CaSnO3 (R-3): calculated and measured properties

### Lattice constant c
| source | value | notes |
|---|---|---|
| experiment | 15.287 Å | diffraction |
| r2SCAN | 15.34 Å | calculated |
| PBE | 15.46 Å | calculated |
| HSE06 | 15.36 Å | calculated |
| PBEsol | 15.23 Å | calculated |